Simulation summary

the chromium niobium zirconium nitride Cr<sub>3</sub>NbZr<sub>2</sub>N<sub>6</sub> (P3m1) was studied in PET-OMat-S (machine-learned potential), where its bulk elastic modulus equals 209 GPa. Within DFT (LDA), PdPtNi<sub>6</sub> intermetallic (P-6m2) (spin-restricted) is found to have an average DOS within approximately ±0.2 eV of the Fermi level of 3.010 states/eV per atom. Within PET-OMat-S (machine-learned potential), Pb6S5 (C2/m) is found to have a ΔE<sub>f</sub> of -0.4 eV/atom. Within HSE06+D3(BJ), the hafnium platinum bismuth antimonide Hf<sub>4</sub>Pt<sub>4</sub>BiSb<sub>3</sub> (Fmm2) is found to have an average DOS within approximately ±0.4 eV of the Fermi level of 0.411 states/eV per atom. Within GLLB-SC, ordered ZnS<sub>0.5</sub>Se<sub>0.5</sub> (R3m) (P = 1.5 GPa) is found to have an average electron effective mass of 0.16 m_e. Within WC, ordered Zr<sub>0.75</sub>Ti<sub>0.25</sub>S<sub>2</sub> (P-43m) (remark: doubtful: it includes the strain energy of another functional's geometry) is found to have a ΔE<sub>f</sub> of -1.4 eV/atom. Within mBJ, ordered Mg<sub>0.5</sub>Cd<sub>0.5</sub>S<sub>0.5</sub>Se<sub>0.25</sub>Te<sub>0.25</sub> (Amm2) is found to have an average electron effective mass of 0.27 m_e. SSb<sub>3</sub>Y<sub>4</sub> (Pmm2) ((100)-plane biaxial strain: +1%) was studied in DFT-PBEsol, where its average DOS within approximately ±0.2 eV of the Fermi level equals 0.368 states/eV per atom, its ΔE vs. the undeformed cell equals 2.054 meV per atom and its direction-averaged in-plane stress σ<sub>ip</sub> (positive for tension) equals 1.227 GPa. Li<sub>9</sub>NTe<sub>3</sub> (Pm-3m) was studied in PET-MAD-S 1.6 (machine-learned potential), where its V/N equals 17 Å3/atom. the strontium iron chromium oxide SrFeCr<sub>2</sub>O<sub>8</sub> (P-3m1) (uniaxial strain ε = +1% along [11-20]) was studied in HSE12s, where its magnetic moment equals 0.3 Bohr magnetons per atom. Within PBE0, 3C-SiC (F-43m) (-1% biaxial strain in the (111) plane) is found to have a computed smallest direct gap of 6.495 eV. In the lab, unstrained SiC (3C, F-43m) shows a smallest direct gap of 6.0 eV (298 K). Within WC, Fe<sub>3</sub>CoPtNi intermetallic (P4mm) is found to have a computed E<sub>g</sub> of 0.0 eV. Within DFT-HSE06, V11Fe (Immm) (remark: doubtful: it relaxed to a cell whose proportions differ from the given one's by over 8%) is found to have a V/N of 13 Å3/atom. ScFe<sub>4</sub>Ga intermetallic (F-43m) (tetrahedral spin order) was studied in DFT-r2SCAN (remark: doubtful), where its energy relative to the FM-initialized state equals 268.9 meV per Fe atom. Within DFT (LDA), AgAlGeS4 (I-4) is found to have a ΔE<sub>f</sub> of -0.6 eV/atom. Within DFT-PBEsol, Ag2BeTe4Ti (Ama2) is found to have a ΔE<sub>f</sub> of -0.2 eV/atom. YNi<sub>2</sub>Ga<sub>2</sub> intermetallic (Fddd) was studied in DFT-HSE06, where its ΔE<sub>f</sub> equals -0.6 eV/atom. Within DFT-r2SCAN, Al<sub>4</sub>As<sub>5</sub>In<sub>2</sub>P (P3m1) is found to have a second-order elastic constant C<sub>13</sub> of 34.70 GPa, a second-order elastic constant C<sub>33</sub> of 151.7 GPa, a second-order elastic constant C<sub>44</sub> of 31.50 GPa, a ν<sub>H</sub> of 0.270, a Vickers hardness predicted by an empirical model of 5.845 GPa and a polycrystalline P-wave velocity of 5.372 km s⁻¹. PtSSe (Pm) (Pm ordering, 46% unlike pairs) was studied in PET-MAD-S 1.6 (machine-learned potential) (remark: doubtful: it includes the strain energy of another functional's geometry), where its ΔE relative to the P2/m ordered structure (67% unlike pairs) equals 3.745 meV per atom. Within PET-OMat-S (machine-learned potential), TaPtCoZn intermetallic (F-43m) (remark: not the ground state) is found to have a polycrystalline P-wave velocity of 4.335 km s⁻¹, a v<sub>t</sub> (polycrystal) of 1.874 km s⁻¹ and a θ<sub>D</sub> from elastic constants of 257.1 K. Ba<sub>2</sub>S<sub>2</sub>Se<sub>2</sub>Sn (P2<sub>1</sub>/m) was studied in TASK, where its computed smallest direct gap equals 2.988 eV. the molybdenum tungsten nickel silicide MoW<sub>3</sub>NiSi<sub>7</sub> (Pmm2) was studied in PBEsol+DMFT, where its largest screened d-shell local moment in the paramagnetic phase equals 0.110 Bohr magnetons, its largest unscreened (instantaneous) d-shell local moment equals 1.739 Bohr magnetons and its mass enhancement factor equals 1.023. Within PET-OMat-S (machine-learned potential), Ti<sub>2</sub>Fe<sub>7</sub> intermetallic (Fmmm) is found to have a V/N of 12 Å3/atom. Hg<sub>3</sub>PbS<sub>2</sub>Se<sub>2</sub> (Fmm2) was studied in DFT-r2SCAN (remark: without LO-TO splitting), where its highest-frequency Γ mode without LO–TO splitting equals 253 cm⁻¹. ordered Mg<sub>0.5</sub>Zn<sub>0.25</sub>Hg<sub>0.25</sub>Te (Amm2) was studied in AK13, where its directionally averaged hole effective mass (harmonic mean) equals 0.379 m_e. Al<sub>2</sub>CoCuPt<sub>2</sub>Ti<sub>2</sub> (P-4m2) (+4.5% shear, axes [001] and [100]) was studied in DFT-r2SCAN (remark: not the ground state), where its magnetic moment equals 0.3 Bohr magnetons per atom. AgCoNi<sub>2</sub> intermetallic (Imm2) was studied in MVS, where its computed E<sub>g</sub> equals 0.0 eV. Within DFT-PBEsol, Zr2Ti2CN3 (R3m) (+1.2% uniaxial strain along [0001]) is found to have an average DOS within approximately ±0.2 eV of the Fermi level of 0.339 states/eV per atom, a ΔE vs. the undeformed cell of 1.775 meV per atom and an axial stress under uniaxial loading (tensile positive) of 4.575 GPa. the iridium nickel germanide Ir<sub>3</sub>NiGe<sub>4</sub> (Pm) was studied in MACE-MPA-0 (machine-learned potential) (remark: without LO-TO splitting), where its highest-frequency Γ mode without LO–TO splitting equals 256 cm⁻¹. scandium phosphide (ScP) (P-6m2) (uniaxial strain ε = +1.5% along [11-20]) was studied in CHGNet 0.3.0 (machine-learned potential), where its V/N equals 20 Å3/atom. Measurements on unstrained ScP (Fm-3m) find a volume of 18.74 Å³/atom (diffraction). Within DFT-HSE06, Cd<sub>2</sub>MgSSe<sub>2</sub> (Imm2) is found to have a density of 4.532 g cm⁻³, a mean nearest-neighbour distance of 2.565 Å, a lattice constant a of 4.237 Å, a cell parameter along the b axis of 4.250 Å, a lattice parameter c of 17.87 Å and an average of the 4 shortest interatomic distances from the Cd site of 2.627 Å. Within DFT-HSE06, Cd2HgS2Te (Cm) (at 1 GPa) is found to have a computed E<sub>g</sub> of 1.0 eV.